Computed values

At the PBE0@PBE level, a 2D slab of BN shows a calculated widest gap near the Fermi level of 6.317 eV and a calculated gap between filled and empty levels of 6.317 eV. At the PBE0 level, a neutral missing fluorine atom in AgHF2 (R-3m, rhombohedral) (52-atom cell) (remark: doubtful) shows a calculated widest gap near the Fermi level of 1.805 eV. At the HSE06 level, In2PAs (P3m1) shows a calculated widest gap near the Fermi level of 0.782 eV and a calculated gap between filled and empty levels of 0.782 eV. At the r2SCAN level, ordered Ge1.5Si1.5N4 (Pm, monoclinic) shows a calculated widest gap near the Fermi level of 3.612 eV and a calculated gap between filled and empty levels of 3.612 eV. At the r2SCAN+D3(BJ) level, Ga4TeSeS2 (P3m1) shows a calculated widest gap near the Fermi level of 0.808 eV and a calculated gap between filled and empty levels of 0.808 eV. According to r2SCAN+D3(BJ), beta-Si3N4 has a calculated widest gap near the Fermi level of 4.904 eV and a calculated gap between filled and empty levels of 4.904 eV. Measurements on Si3N4 (amorphous) find a band gap of 5.0 eV (stoichiometric). According to LDA, a neutral Mg vacancy in MgZnO2 (R-3m) (under +2.4% of biaxial strain in the (0001) plane ({111} on the underlying cubic axes), 28-atom cell) (remark: doubtful: the moment doesn't fit the electron count, so bands are partly filled on this k-mesh) has a calculated widest gap near the Fermi level of 2.530 eV and a calculated gap between filled and empty levels of 0.000 eV. Experiment gives Mg0.5Zn0.5O (alloy) a band gap of 4.5 eV (film, metastable solid solution). At the PBEsol0 level, tin on the manganese site in MnZnS2 (P3m1, trigonal) (1 in 9) (remark: not the ground state) shows a calculated widest gap near the Fermi level of 2.849 eV, a calculated gap between filled and empty levels of 2.849 eV, a net spin moment of the cell of 40 μB and a largest spin moment on one atom of 4.478 μB. According to PBEsol0, KSn2Cl5 (Fmmm, orthorhombic) has a calculated widest gap near the Fermi level of 4.639 eV and a calculated gap between filled and empty levels of 4.639 eV. According to PBE0, RbLi2H3 (P-3m1, trigonal) has a calculated widest gap near the Fermi level of 4.249 eV and a calculated gap between filled and empty levels of 4.249 eV. According to HSE06, Mo2S2SeTe (P3m1) (remark: doubtful: the step to a band edge, which was taken from another method's bands, may not hold here) has a calculated widest gap near the Fermi level of 0.811 eV and a calculated gap between filled and empty levels of 0.811 eV. According to PBE0, TeSe5 (P1, triclinic) (remark: doubtful) has a calculated widest gap near the Fermi level of 2.119 eV and a calculated gap between filled and empty levels of 2.119 eV. According to HSE06, beta-InSe (P63/mmc, hexagonal) has a calculated widest gap near the Fermi level of 1.128 eV and a calculated gap between filled and empty levels of 1.128 eV. When it is measured, the band gap is 1.34 eV (12 K, photoluminescence). At the PBEsol level, silicon on the aluminum site in AlBN2 (P-4m2, tetragonal) (1 in 8) shows a calculated widest gap near the Fermi level of 2.903 eV and a calculated gap between filled and empty levels of 0.000 eV. At the PBE level, hexagonal Na3Sb (P63/mmc, hexagonal) shows a calculated widest gap near the Fermi level of 0.386 eV and a calculated gap between filled and empty levels of 0.386 eV. Experiment gives it a band gap of 1.1 eV (hexagonal, Na3As type, n-type). At the r2SCAN level, ordered Hg0.5Zn0.5Te (P3m1, trigonal) shows a calculated widest gap near the Fermi level of 0.263 eV and a calculated gap between filled and empty levels of 0.263 eV.